{"formula": "FePt3", "sg": "I4/mmm", "case": "+1.5% biaxial strain in the (001) plane", "xc": "HSE12s", "remark": "doubtful", "volume [Å³ per atom]": 14.9, "lab value": "unstrained FePt3 (Pm-3m): volume 14.42 Å³/atom (diffraction)"}